Computed values

Q: What does DFT (PBEsol) give for Na2FCl (space group P4/mmm)?
A: The electron band mass is 0.47 m₀.

Q: What does DFT (PBEsol) give for CdLi₃Na₃Br₈ (space group C2/m) (-0.75% biaxial strain parallel to (100))?
A: The lattice constant a is 11.38 Å, the b-axis lattice constant is 11.31 Å, the c-axis length is 7.915 Å, the D_calc is 3.815 g/cm³, the mean nearest-neighbor separation is 2.784 Å and the min. Li–1NN distance is 2.741 Å.

Q: What does BLYP give for Nb₂BiK₃O₉ (space group P4mm) (+3.6% biaxial strain parallel to (001))?
A: The density of states within about 0.4 eV of the Fermi energy is 0.206 states/eV per atom.

Task: estimate the PET-OMat-S (machine-learned potential) result for CrScH₂ (space group Pmmm).
Answer: volume 10.1 A^3/atom

Q: What does DFT (PBE) give for L12 Pt₃Ni (remark: not the ground state)?
A: The volume is 14.6 A^3/atom.

Task: estimate the PET-OMat-S (machine-learned potential) result for Ni₃PtIr₃Fe (space group P-4m2).
Answer: Voigt–Reuss–Hill shear modulus 110.0 GPa, E_VRH 280.1 GPa, elastic tensor component C11 308.8 GPa, elastic tensor component C12 165.4 GPa, elastic tensor component C13 151.9 GPa and elastic tensor component C33 294.7 GPa

Q: What does DFT (PBE) give for K3VO4 (space group I-42m) (at 4 GPa)?
A: The volume is 19.0 A^3/atom.
Experiment gives K3VO4 (I-42m) at ambient pressure a volume of 17.82 Å³/atom (diffraction).

Q: What does DFT (PBE) give for D022-TiGa3 (space group I4/mmm) (+0.8% biaxial strain in the (100) plane)?
A: The density of states within about 0.2 eV of the Fermi energy is 0.351 states/eV per atom, the average vF is 5.618 10⁵ m/s, the ΔE vs. the undeformed cell is 1.110 meV per atom and the mean in-plane normal stress in the tension-positive convention is 1.406 GPa.

Q: What does r2SCAN meta-GGA give for a sheet of NbAlAs₂Br₂ (+1.6% equibiaxial in-plane strain) (remark: doubtful)?
A: The valence band maximum below the vacuum level is 5.84 eV.

Q: What does PBE+D3(BJ) give for NbReSSe3 (space group P3m1)?
A: The density of states within about 0.2 eV of the Fermi energy is 0.749 states/eV per atom.

Q: What does DFT (PBE) give for a sheet of PbS (lattice fixed to that of SnS)?
A: The mean nearest-neighbor separation is 2.700 Å, the thickness d from the bottommost to the topmost atom is 2.856 Å and the average distance from the Pb site to its 3 nearest neighbors is 2.880 Å.

Task: estimate the rigid-ion Morse (force field) result for Zn₃CaO₄ (space group Amm2) (-2% biaxial strain parallel to (010)).
Answer: ΔE vs. the undeformed cell 6.417 meV per atom and mean in-plane normal stress in the tension-positive convention -3.795 GPa

Task: estimate the DFT (PBE) result for chalcopyrite SnCdAs₂ (space group I-42d).
Answer: bulk modulus B0 47 GPa

Q: What does DFT (PBE) give for BAl₅N₆ (space group R32)?
A: The formation energy per atom is -1.14 eV/atom.

Q: What does DFT-LDA give for ZnTe (space group F-43m) (+1% biaxial strain in the (111) plane)?
A: The ΔE vs. the undeformed cell is 1.538 meV per atom and the mean in-plane normal stress in the tension-positive convention is 1.127 GPa.

Task: estimate the WC result for MgPbSeTe (space group P3m1) (pressure: 3 GPa).
Answer: volume 31.4 A^3/atom